Computed values

[r2SCAN] Cu2BSe3(100) surface in Cmc21, 11.0 Å film: average nearest-neighbor distance ⟨dNN⟩ = 2.144 angstrom, distance between the top and bottom atomic planes of the slab = 9.140 angstrom, minimum interatomic distance = 2.021 angstrom
[r2SCAN+rVV10] Ca2MgAg4Al3 in P-4m2, Ga substituting for Mg, 1 in 4: DOS near EF (about ±0.4 eV) = 0.481 states/eV per atom
[r2SCAN] Ba2Pd3Ga4Sn in C222, neutral H interstitial, 30-atom cell: largest host-atom relaxation distance = 0.170 angstrom
[HSE06] Zr3AlCN in P-3m1, Hf replacing Zr (next to 3 C), 1 in 18: substitution energy = 0.0 eV
[SevenNet-0+D3(BJ) (machine-learned potential)] Hf2ZrTi2S10 in C2/m: mean atomic volume = 20 Å³ per atom
[HSE06] wolframite-type gallium orthotantalate: lattice parameter along the a axis = 4.596 angstrom, lattice parameter b = 5.572 angstrom, c-axis lattice parameter = 4.963 angstrom; vs experiment: a = 4.594, b = 5.572, c = 4.968 Å (powder XRD, on the paper's own axes)
[PBEsol] K2HN3C3O3 in Cmcm, As replacing C (site 2 of 2), 1 in 6: total spin magnetic moment of the cell = 1 μ_B, highest spin magnetic moment among all atomic sites = 0.184 μ_B
[OFR2] Ga7P6As in Cm, Te replacing P (site 4 of 6), 1 in 12 (remark: doubtful: it includes the strain energy of another functional's geometry): substitution energy = 1.5 eV
[AM05] Ta3Ti2VC6 in P-1: DOS near EF (about ±0.4 eV) = 0.355 states/eV per atom
[PBEsol] Ca3RhIn3Ge2 in P-62m: DOS near EF (about ±0.2 eV) = 0.608 states/eV per atom
[PBEsol] Cu10Sn3 in P63/m, In substituting for Sn, 1 in 6 (remark: doubtful): DOS near EF (about ±0.4 eV) = 0.227 states/eV per atom
[MS-B86bl] IrRh3 in I4/mmm, (100) surface, 7.6 Å film (remark: doubtful: it includes the strain energy of another functional's geometry): surface energy per unit area = 2.9 J m-2
[HISS+SOC] Au2ZnAl2(010) surface in Pmmn, 8.7 Å film: E_vac − EF = 4.5 eV
[r2SCAN] Mg4In3Ga2(110) surface in C2/m, 8.0 Å film (remark: doubtful: the cells may differ in a second way, such as a distortion that only some of them made, so their differences needn't come from the stated change): DOS near EF (about ±0.2 eV) = 0.317 states/eV per atom
[HSE06] CuPtBiS3 in P212121, (001) surface, 6.2 Å film: computed energy band gap = 1.5 eV
[DD-RSH-CAM] layered hexagonal MgMoN2, Be replacing Mg, 1 in 8: computed max. energy gap near EF = 1.189 eV, computed ε(lowest unoccupied) − ε(highest occupied) = 1.189 eV